First-principles data

At the LDA level, GaCaGeH (No. 156) (remark: without LO-TO splitting) shows a highest Γ-point phonon frequency of 1227 cm^-1.

At the GGA-PBE level, a sheet of As2Se3 shows a calculated minimum direct band gap of 0.886 eV.

According to MS2, MgCaAsBr (No. 25) has an E_form of -1.10 eV per atom.

According to rSCAN, GaIn2Se2S2 (No. 156) has a DOS near E_F (about ±0.2 eV) of 0.429 states/eV per atom.

At the GGA-PBEsol level, the cesium gold iodide CsAu2I3 (No. 63) (remark: doubtful: it includes the strain energy of another functional's geometry) shows an E_form of -0.62 eV per atom.

According to GGA-PBEsol, cubic SrTiO3 (Pm-3m) has a modulus of rigidity (Hill average) of 117.4 GPa, an E_Hill of 290.6 GPa, a c11 of 348.5 GPa, a c12 of 103.1 GPa and a c44 of 114.0 GPa. When SrTiO3 (Pm-3m) is measured, the shear modulus is 116.8 GPa, the Young's modulus is 285 GPa, the C11 is 318.1 GPa (single crystal, 293 K, ultrasonic), the C12 is 100.64 GPa (cubic, single crystal, 298 K) and the C44 is 123 GPa (cubic, single crystal).

At the PBE+U level, the vanadium iron zinc oxide VFe4ZnO8 (No. 44) shows a lattice parameter a of 5.980 Å, a b of 6.095 Å and a length of lattice vector c of 8.607 Å.

At the GGA-PBE level, ordered Zr0.5Ti0.5Si (No. 31) shows a DOS near E_F (about ±0.2 eV) of 0.302 states/eV per atom.

According to GGA-PBE, MnFe3Pd4 intermetallic (No. 139) has a calculated energy band gap of 0.00 eV.

At the GGA-PBEsol level, HgMg2SeTe2 (No. 119) (remark: doubtful) shows a static ε_r of 12.0.

At the revPBE level, ordered LiTa0.5Nb0.5O3 (No. 146) shows an E_form of -2.49 eV per atom.

According to PET-OMat-S+D3(BJ) (machine-learned potential), ZnGeN2 (No. 156) ((0001)-plane biaxial strain: +2.25%, cell clamped out of plane) has an energy difference ΔE with respect to the unstrained lattice of 13.13 meV atom⁻¹ and a mean in-plane stress σ_∥ (positive = tensile) of 7.582 GPa.

At the GGA-PBE level, the tin hafnium nitride SnHf5N8 (No. 166) (-1% (0001) biaxial strain) shows an out-of-plane strain ε_⊥ for the (0001) orientation of 0.809 %.

According to PET-OMAD-S (machine-learned potential), an atomically thin sheet of ordered AlSe0.5S0.5 has a lowest optical-branch frequency at the BZ center (negative for an imaginary mode) of 63.66 cm^-1.

According to AM05, rocksalt AgF (-0.5% (110) biaxial strain) has a volume of 14.9 Å^3/atom. Experimentally, unstrained AgF (Fm-3m) has a volume of 14.89 Å³/atom (diffraction).

At the GGA-PBEsol level, NaSbSe2 (No. 166) shows a calculated energy band gap of 0.59 eV. In the lab, NaSbSe2 (Fm-3m) shows a band gap of 1.3 eV (298 K, approximate).